First-principles data

Crystal; Symmetry; Case; observed; Method; Remark; Result
AlLaCu; P4/nmm; -; -; r²SCAN; -; product of resistivity and electron mean free path along the c direction 30.21 10⁻¹⁶ Ω m²
MgNiP; P-6m2; -; -; optB88-vdW; -; "density of states N(E) averaged over approximately EF ± 0.2 eV 0.406 states/eV per atom; mean Fermi velocity ⟨vF⟩ 6.843 10⁵ m/s"
CuNiP; F-43m; -; -; r²SCAN; -; volume 12.5 Å³/atom
Sr2PdPtAg2Ge4; C222; -; -; AM05; -; calculated band-gap energy 0.00 eV
Sr2LuWO6; C2/m; -; -; MS-B86bl; -; density of states N(E) averaged over approximately EF ± 0.2 eV 0.362 states/eV per atom
FrYS2; P6_3/mmc; -; -; PET-MAD-S 1.6+D3(BJ) (machine-learned potential); -; volume 29.7 Å³/atom
Bi4Se4IBr3; Cm; -; -; r2SCAN+D4; -; calculated band-gap energy 1.52 eV
Mg6SnAl; P4/mmm; -; -; GGA-PBEsol; -; "second-order elastic constant C44 19.39 GPa; Hill-averaged Poisson ratio 0.286; vL (polycrystal) 5.199 km s⁻¹; transverse sound velocity vt of the polycrystalline aggregate 2.847 km s⁻¹; ΘD (elastic) 340.7 K"
In2B2PSb3; P3m1; -; -; optB88-vdW; -; volume 24.3 Å³/atom
Ta4ZrNbC2N4; Cm; -; -; HSE; -; calculated band-gap energy 0.00 eV
Ca2RhGaN; P4/mmm; -; -; RPA@r2SCAN; -; formation energy -0.47 eV atom⁻¹
SnBeSe2; P6_3mc; -; -; BEEF-vdW; -; lowest zone-center optical phonon frequency (negative if imaginary) 17.41 cm^-1
Pt4Ni6LiAu; I4/mmm; -; -; AM05; -; calculated band-gap energy 0.00 eV
wurtzite ZnO; -; +1.5% shear strain between [0001] and [11-20]; unstrained ZnO (P63mc): band gap 3.35 eV (300 K); HSE; -; calculated minimum direct band gap 2.489 eV
Pd3Se2; R32; -; -; GGA-PBEsol; -; bulk resistivity at room temperature 22.7 micro-ohm cm
LaCo2Sn2B; P4/mmm; -; -; GGA-PBEsol; doubtful: it relaxed to a cell whose proportions differ from the given one's by over 8%; lowest zone-center optical phonon frequency (negative if imaginary) 62.45 cm^-1
Nb5In3; Cmmm; -; -; r²SCAN; -; lowest zone-center optical phonon frequency (negative if imaginary) 107.3 cm^-1
SrCa3O4; Pm-3m; +1% biaxial strain in the (001) plane; -; GGA-PBEsol; -; εs 22.7
Na3VS3Se; R3m; -; -; r²SCAN; doubtful; harmonic mean of the directional hole effective masses 5.014 m₀
InSeH; P1; -; -; rVV10; -; lowest zone-center optical phonon frequency (negative if imaginary) 36.63 cm^-1
Ga2AlP2As; Cm; -; -; r²SCAN; -; "ε∞ (isotropic average) 9.163; static refractive index n(0) averaged over directions 3.027"
TiCrRu5Ir; Amm2; at 8 GPa; -; WC; -; density of states N(E) averaged over approximately EF ± 0.2 eV 1.009 states/eV per atom
Nb3Si2; P4/mbm; -; -; r2SCAN+D3(BJ); -; formation energy -0.74 eV atom⁻¹
epsilon-Ag3Sn; -; -1.5% uniaxial strain along [010]; -; HSE; doubtful; density of states N(E) averaged over approximately EF ± 0.2 eV 0.218 states/eV per atom
L21 ScAg2In; -; -; -; LDA+SOC; doubtful: it includes the strain energy of another functional's geometry; formation energy -0.36 eV atom⁻¹
TiAg; P-3m1; 2 + 2 superlattice; TiAg (P4/mmm): volume 17.17 Å³/atom (diffraction); DFT-LDA; -; volume 16.1 Å³/atom
GaIn2BAs4; P3m1; -; -; r²SCAN; without LO-TO splitting; maximum zone-center phonon frequency (no LO-TO splitting) 593 cm^-1
ZrW3Ge2; I4mm; -; -; GGA-PBEsol; -; "second-order elastic constant C33 346.2 GPa; second-order elastic constant C44 40.57 GPa; polarization-averaged intraband plasma energy 2.545 eV; intraband plasma energy for polarisation parallel to the basal plane 2.767 eV; Drude ħω_p (c-axis component) 2.027 eV; direction-averaged ρλ 30.21 10⁻¹⁶ Ω m²"
paraelectric BaAl2O4; -; -; BaAl2O4 (P63): formation enthalpy -557.88 kcal/mol (298 K); MACE-MPA-0 (machine-learned potential); -; formation energy -3.20 eV atom⁻¹
chalcopyrite ZnGeAs2; -; at 2 GPa; ZnGeAs2 (I-42d) at ambient pressure: volume 22.40 Å³/atom (diffraction); r²SCAN; -; volume 21.9 Å³/atom
zinc blende BeTe; -; -; smallest direct gap 4.2 eV; revPBE0; -; calculated minimum direct band gap 5.214 eV
ScWN3; P2_1/m; -; -; r²SCAN; -; volume 13.6 Å³/atom